First-principles data

GGA-PBEsol gives FeRhCu intermetallic (space group P4/nmm, #129) an atomic volume of 12.1 Å³/atom.
r²SCAN gives HfSnS4 (hafnium tin sulfide) (space group P-4m2, #115) a ρ_calc of 5.046 g/cm3, an average distance from each atom to its closest neighbor of 2.547 Å, a cell length a of 7.326 Å, a lattice parameter c of 10.44 Å and an average Hf-site bond length (6 nearest neighbors) of 2.551 Å.
CAM-B3LYP gives Fr2TeCl6 (space group Fm-3m) (+0.8% biaxial strain in the (110) plane) a computed direct band gap of 6.343 eV and a median optical transition energy of 12.23 eV.
DD-r2SCANH predicts that K2CdTiO4 (potassium cadmium titanium oxide) (space group I-4, #82) has a computed direct band gap of 6.580 eV.
optB88-vdW predicts that Au2CaSiSe4 (space group I222, #23) has an atomic volume of 26.4 Å³/atom.
PBEsol+DMFT predicts that AgCuO2 (silver copper oxide) (space group P21/c, #14) has a computed band-gap energy of 0.00 eV.
CAM-B3LYP predicts that wurtz-stannite Ag2HgGeS4 (space group Pmn21) has a computed band-gap energy of 4.07 eV.
As measured, Cs2KTiF6 (Fm-3m) has a volume of 18.93 Å³/atom (diffraction). r2SCAN-L predicts that Cs2KTiF6 (cesium potassium titanium fluoride) (space group Fm-3m, #225) has an atomic volume of 18.7 Å³/atom.
r2SCAN+SOC gives Ni2CuSn intermetallic (space group Fm-3m, #225) ((111) in-plane biaxial strain of -3%) a density of states within about 0.2 eV of the Fermi energy of 0.497 states/eV per atom, an average vF of 6.592 10⁵ m/s, a strain energy per atom of 24.68 meV per atom and a mean biaxial stress (tension positive) of -10.38 GPa.
HSE06+D3(BJ) gives Pt3SSe5 (space group P31m, #157) (ε_[11-20] = +1.5%, uniaxial) (remark: doubtful: it relaxed to a cell whose proportions differ from the given one's by over 8%) a strain energy per atom of 2.065 meV per atom and a uniaxial stress (+ tensile, − compressive) of 2.370 GPa.
MACE-MPA-0 (machine-learned potential) predicts that Cd3Mg2SSe4 (space group R3m) has an enthalpy of formation of -0.88 eV per atom.
rev-vdW-DF2 predicts that PS2 (space group C2/m, #12) has an effective mass of electrons of 0.41 m_e.